First-principles data

Y2TeS2 (Immm) by DFT (r2SCAN) => volume 30 Å³/atom
EuHfN2 (R-3m) by DFT (r2SCAN) => volume 14 Å³/atom
SrSnAs2 (I4/mcm) by r²SCAN+rVV10 => volume 26 Å³/atom
KLu2AgS4 (R3m) by DFT (r2SCAN) => volume 24 Å³/atom
SrPdCl4 (I4/mcm) by DFT (r2SCAN) => volume 26 Å³/atom
BaAl2Si2 (I4/mmm) by DFT (PBEsol) => volume 21 Å³/atom; vs expt.: BaAl2Si2 (Pnma): volume 23.16 Å³/atom (298 K, diffraction)
ThCr2Si2-type LaCo2Si2 (I4/mmm) by DFT (PBE) => volume 16 Å³/atom; vs expt.: volume 16.27 Å³/atom (diffraction)
CrBe (Pm-3m), spin-paired calculation by DFT (PBE) => volume 10 Å³/atom
KTh2ZrAs4 (R-3m) by DFT (r2SCAN) => volume 28 Å³/atom
NaLi3I3Cl (Pm-3m) by hybrid DFT (HSE06) => volume 27 Å³/atom
RbLiWO4 (I-4) by DFT (r2SCAN) => volume 19 Å³/atom
cubic CsLiMoO4 by DFT (r2SCAN) => volume 22 Å³/atom
cubic Laves phase ThMg2 by DFT (r2SCAN) => volume 26 Å³/atom; vs expt.: volume 26.23 Å³/atom (diffraction)
IrTe (P6_3/mmc) by DFT (PBE) => volume 21 Å³/atom; vs expt.: volume 18.09 Å³/atom (diffraction)
SrScB3O7 (Cmme) by DFT (r2SCAN) => volume 10 Å³/atom
MgMnAu4Zn2 (R-3m) by DFT (r2SCAN) => volume 16 Å³/atom
HoSe3 (Cmcm) by vdW-DF-cx => volume 22 Å³/atom
InAlF6 (R-3) by DFT (r2SCAN) => volume 12 Å³/atom
HfSeS (I4/m) by r²SCAN+rVV10 => volume 27 Å³/atom
Pd2ZrGa (Fm-3m) by DFT (r2SCAN) => volume 16 Å³/atom
CaTh4Co4 (Pmmn) by r²SCAN+rVV10 => volume 22 Å³/atom
LuTi2Si (Cmcm) by DFT (r2SCAN) => volume 19 Å³/atom
LiPt3 (Pm-3m) by DFT (PBE) => volume 15 Å³/atom
Rb2GeS3 (C2/m) by r²SCAN+rVV10 => volume 30 Å³/atom; vs expt.: volume 30.40 Å³/atom (296 K, diffraction)